| compound | symmetry | case | theory | remark | result | measured |
|---|---|---|---|---|---|---|
| BiSbSeTe2 | P2/m, #10 | sheet, thickness 1 layer | optB88-vdW | doubtful: it includes the strain energy of another functional's geometry | energy of formation -0.19 eV per atom | - |
| HgMn2Sn | Pmmm, #47 | Zn at the Sn position, 1/8 substitution | DFT (PBE) | - | substitution energy -0.23 eV | - |
| AlGa2Sb3 | P3m1, #156 | Zn at the Ga position (site 1 of 2), dopant: Zn, 12.5% | DFT (PBEsol) | - | calculated gap between filled and empty levels 0.000 eV | - |
| Al2CoRh | P4/mmm, #123 | - | DFT (PBE) | - | longitudinal speed of sound in a polycrystal 6.800 km/s; transverse speed of sound in a polycrystal 3.886 km/s; elastic Debye temperature 552.6 K | - |
| Cl4I2Li3Na3 | P2/m, #10 | - | PET-MAD-S 1.6+D3(BJ) (machine-learned potential) | - | lowest optical phonon at the zone centre (negative if imaginary) 46.74 cm⁻¹ | - |
| zinc blende SeZn(110) surface | F-43m, #216 | film 7.9 angstroms in thickness | PET-OMat-S (machine-learned potential) | - | surface energy 0.30 J/m² | surface energy 0.6 J/m² ((110) face, fracture energy, fracture experiments) |
| Br4MgZn | C2/m, #12 | sheet, 3L | HSE06@PBE | - | calculated smallest direct gap 4.706 eV | - |
| In2GaSbAs2 | P3m1 | neutral As interstitial, 36-atom cell | DFT (r2SCAN) | - | largest shift of a host atom 0.945 Å | - |
| In5GaSe6 | Cm | sheet, 1 layer | PBE+D3 | doubtful: it includes the strain energy of another functional's geometry | energy of formation -0.51 eV per atom | - |
| BiIn(100) surface | P4/nmm, #129 | film 14.7 angstroms in thickness | DFT (PBE) | - | work function 4.04 eV | - |
| ReSiTi | P-62m, #189 | - | DFT (PBE) | - | lattice constant a 6.811 Å; lattice constant c 3.243 Å; density 10.02 g/cm³; mean distance to the nearest neighbour 2.516 Å; shortest distance between two atoms 2.414 Å | a = 6.787, c = 3.223 Å |
| Al3B5N8 | Cm, #8 | Ge at the Al position (site 1 of 3), 1/6 substitution | DFT (PBEsol) | - | substitution energy 3.99 eV | - |
| Au3W | Fm-3m, #225 | - | DFT (PBEsol) | doubtful | density 19.16 g/cm³ | - |
| tetragonal PbTiO3 | P4mm | neutral H interstitial, 30-atom cell | DFT (PBEsol) | - | largest shift of a host atom 0.216 Å | - |
| CoFe2Ni | Pmmm, #47 | - | DFT-LDA | - | density of states within about 0.2 eV of the Fermi level 1.330 states/eV per atom; mean Fermi velocity 2.458 10⁵ m/s; spin polarisation near the Fermi level -9.60 %; largest spin moment on one atom 2.406 μB | - |
| BrClGe4P2 | - | C at the P position (site 1 of 2) in a sheet, dopant: C, 12.5% | DFT (r2SCAN) | doubtful | work function 5.33 eV | - |
| K2AgAs | Cmcm | - | revPBE | - | volume 32.3 Å³ per atom | K2AgAs (C2221): volume 29.86 Å³/atom (diffraction) |
| IrO4Ti | Cmmm, #65 | - | PBEsol+U | - | density of states within about 0.2 eV of the Fermi level 0.377 states/eV per atom | - |
| Ge3Si | P-4m2, #115 | neutral Ge vacancy (next to 2 Ge and 2 Si), supercell of 32 atoms, under germanium-rich conditions | DFT (PBEsol) | - | defect formation energy 3.10 eV | - |
| Li2Nb2N3F3 | C2 | - | DFT (PBEsol) | - | mean distance from Li to its 3 nearest neighbours 1.985 Å | - |
| BrCl5La2 | Pm, #6 | - | DFT (PBEsol) | - | shear modulus (Hill average) 18.27 GPa; Young's modulus (Hill average) 46.66 GPa; highest zone-centre vibration of the computed cell 241.3 cm⁻¹; energy of mixing from LaCl3 and LaBr3 in the P63/m structure 3.113 meV/atom; Poisson's ratio (Hill average) 0.277; longitudinal speed of sound in a polycrystal 3.761 km/s | - |
| GeSiO4 | C2/m | - | DFT (PBEsol) | - | energy of formation -2.16 eV per atom | - |
| Au(001) surface | I4/mmm, #139 | film 7.2 angstroms in thickness | DFT (PBE) | doubtful: it includes the strain energy of another functional's geometry | surface energy 0.95 J/m² | Au (Fm-3m): mean surface energy 1.4 J/m² (solid-vapor) |
| InGaZnO4 | R3m | (11-20) surface, 6.6 Å film | DFT (PBEsol) | - | calculated band gap 1.59 eV | bulk InGaZnO4 (R-3m): band gap 3.5 eV (single crystal) |
| AlGa2La3O9 | P-3m1, #164 | - | DFT (PBE) | doubtful: the cell and its end members may not have kept one structure | energy of mixing from LaAlO3 and LaGaO3 in the Pm-3m structure -0.389 meV/atom | - |
| zinc blende ClCu(110) surface | F-43m, #216 | film 13.1 angstroms in thickness | DFT (PBE) | doubtful: the cells may differ in a second way, such as a distortion that only some of them made, so their differences needn't come from the stated change | electron affinity 3.55 eV | - |
| Ge2TaTi | Amm2, #38 | - | PET-OMat-S (machine-learned potential) | doubtful | shear modulus (Hill average) 38.40 GPa; Young's modulus (Hill average) 105.5 GPa; Poisson's ratio (Hill average) 0.373; longitudinal speed of sound in a polycrystal 4.526 km/s; transverse speed of sound in a polycrystal 2.035 km/s; elastic Debye temperature 267.1 K | - |
| NaLiTaNbO6 | R3 | - | RPBE | - | hole mass (harmonic mean over directions) 2.950 m_e | - |
| N6Nb2Ta3V | P31m, #157 | - | DFT (PBE) | - | volume 11.3 Å³ per atom | - |
| AlGaSb2(11-20) surface | R3m, #160 | film 11.0 angstroms in thickness | DFT (PBE) | - | electron affinity 4.07 eV | - |
| BaS(11-20) surface | P63/mmc, #194 | film 8.7 angstroms in thickness | MACE-MPA-0 (machine-learned potential) | - | surface energy 0.54 J/m² | - |
| ClTe8Zn9 | R3m, #160 | dopants on mutually distant sites | DFT (r2SCAN) | doubtful | interaction energy of the pair (negative for attraction) 0.097 eV | - |